PBE+D3(BJ) run on beta-indium(III) selenide finished: volume = 24.9 Å3/atom [measured: volume 27.85 Å³/atom (diffraction)]
r2SCAN meta-GGA run on TaSi (space group Fm-3m) finished: volume = 16.9 Å3/atom
DFT (PBE) run on As2BaSrZn (space group P3m1, trigonal) finished: volume = 30.6 Å3/atom
PBE+D3(BJ) run on HfS2SnTe2 (space group P3m1, trigonal), -1% equibiaxial strain in (0001) finished: volume = 26.0 Å3/atom
MACE-MPA-0 (machine-learned potential) run on La4O12Zr3 (space group R-3, rhombohedral), -0.5% equibiaxial strain in (0001) finished: volume = 14.1 Å3/atom
DFT (PBEsol) run on C4In4Th (space group I4/m, tetragonal) finished: volume = 16.0 Å3/atom
DFT (PBEsol) run on CoGe2Ir3Si2 (space group P4mm, tetragonal) finished: volume = 13.8 Å3/atom
PET-OMAD-S+D3(BJ) (machine-learned potential) run on BiSb5Te6 (space group P3m1, trigonal), +2.4% equibiaxial strain in (0001) finished: volume = 30.1 Å3/atom
RPBE run on nantokite (copper(I) chloride), uniaxial strain ∥ [001]: +2% finished: volume = 21.5 Å3/atom [measured: unstrained CuCl (F-43m): volume 19.90 Å³/atom (diffraction)]
DFT (PBE) run on Co4NiSi10 (space group R-3m, rhombohedral), -3% equibiaxial strain in (10-10) finished: volume = 12.5 Å3/atom
SevenNet-l3i5 (machine-learned potential) run on MgZn3SnO6 (space group R3m), +0.5% uniaxial strain along [1-100] finished: volume = 12.4 Å3/atom
r2SCAN meta-GGA run on ScInN2 (space group Pmn21), +2.4% uniaxial strain along [001] finished: volume = 15.1 Å3/atom
MACE-MPA-0 (machine-learned potential) run on MnTe (space group Cmcm), -1.2% uniaxial strain along [010] (remark: doubtful: it relaxed to a cell whose proportions differ from the given one's by over 8%) finished: volume = 23.9 Å3/atom [measured: unstrained MnTe (P63/mmc): volume 25.70 Å³/atom (300 K, diffraction)]
MACE-MPA-0 (machine-learned potential) run on Sr2ZrNbO6 (space group P4/mmm), started as P4mm finished: volume = 14.2 Å3/atom
SevenNet-0 (machine-learned potential) run on ordered Hf0.5Zr0.5O2 (space group P-4m2, tetragonal) finished: volume = 11.5 Å3/atom
r2SCAN meta-GGA run on C2TaW (space group P4/mmm, tetragonal), -1.2% equibiaxial strain in (001) finished: volume = 10.5 Å3/atom